First-principles data

DFT (PBEsol) predicts that Mn2NbO6V (#146) (remark: not the ground state) has a volume of 10.8 Å³/atom. Measurements on Ga0.75Al0.25N (alloy, P63mc) find a band gap of 3.95 eV (film, 106 nm, 300 K, spectroscopic ellipsometry). GLLB-SC gives ordered Ga0.75Al0.25N (#6) (pressurized to 20 GPa) a computed smallest direct gap of 4.742 eV. DFT (PBEsol) predicts that ordered In0.5Ga0.5N (#160) has a lowest optical phonon at the zone centre (negative if imaginary) of 102.5 cm⁻¹. HSE06 hybrid DFT predicts that ordered MgS0.5Te0.5 (#156) has a computed band gap of 2.38 eV. PBE+D3(BJ) predicts that α-Cl2Mg (remark: without LO-TO splitting) has a highest zone-center phonon frequency of 348 cm-1. DFT (PBEsol) predicts that L12 Cu3Pd has a density of states within about 0.2 eV of the Fermi level of 0.383 states/eV per atom and a mean Fermi velocity of 6.207 10⁵ m/s. In experiments on unstrained CHf2In (211 MAX phase, P63/mmc), the band gap is 0 eV (a metal, no gap). DFT (PBE) gives CHf2In MAX phase (under biaxial strain of +3% in the (0001) plane) a computed band gap of 0.00 eV. r2SCAN0 predicts that Cd2MnTe4Zn (#8) has a net magnetic moment of 0.62 μB/atom. DFT (PBE) predicts that O6PbSn2Sr (#121) has a lowest optical phonon at the zone centre (negative if imaginary) of -101.2 cm⁻¹. r2SCAN meta-GGA gives HfPt3Si4 (#6) (uniaxially strained by +0.8% along [100]) a longest distance from Si to its first shell of neighbours of 2.859 Å and a mean transverse strain of -0.327 %. DFT (PBE) predicts that MoN2Ti (#187) (using the ZrMoN2 cell parameters) has a density of states within about 0.2 eV of the Fermi level of 0.518 states/eV per atom and a mean Fermi velocity of 3.493 10⁵ m/s. PET-OMat-S (machine-learned potential) gives HgMg5S6 (#156) a formation energy of -1.20 eV/atom. As measured, Ga2O3 (C2/m) has a volume of 10.44 Å³/atom (273 K, diffraction). DFT-LDA predicts that Ga2O3 (Pbcn) has a volume of 9.3 Å³/atom. DFT (PBE) gives ordered Sn0.5Si0.5Pb2 (#156) (pressurized to 1.5 GPa) a density of states within about 0.4 eV of the Fermi level of 0.285 states/eV per atom. MACE-MPA-0 (machine-learned potential) gives Si5Sn (#156) a lowest optical phonon at the zone centre (negative if imaginary) of 73.59 cm⁻¹. DFT (PBE) gives HfTiN2 (P4/mmm) a volume of 10.8 Å³/atom. optB86b-vdW predicts that CoRuTaTi (#216) (pressurized to 2 GPa) (remark: doubtful) has a volume of 14.3 Å³/atom. EAM (force field) predicts that Cu3Ni (#65) (under biaxial strain of -2.4% in the (100) plane) has a volume of 11.4 Å³/atom. When AlGaO3 (alloy, R-3c) is measured, the band gap is 6.45 eV (film, XPS energy-loss onset). DFT (PBE) predicts that AlGaO3 (#8) has a computed smallest direct gap of 3.106 eV. PET-MAD-S 1.6 (machine-learned potential) predicts that ordered Sn0.2Si0.8C (#119) (under biaxial strain of -1.5% in the (100) plane) has an energy relative to the unstrained cell of 7.987 meV/atom and a mean in-plane stress, positive in tension of -7.651 GPa. DFT (PBEsol) gives Cd2Se2SnTe (#156) (using the SnGe2Se2Te cell parameters) a density of states within about 0.2 eV of the Fermi level of 0.143 states/eV per atom. DFT (PBEsol) gives ordered Zr0.75Ti0.25S2 (#25) a formation energy of -1.40 eV/atom. Experimentally, Mg2Sn (Fm-3m) has a volume of 25.80 Å³/atom (diffraction). PET-OMAD-S (machine-learned potential) predicts that antifluorite Mg2Sn has a volume of 25.5 Å³/atom. DFT (PBE) predicts that ordered Ge1.5Sn1.5N4 (#146) has a volume of 13.5 Å³/atom.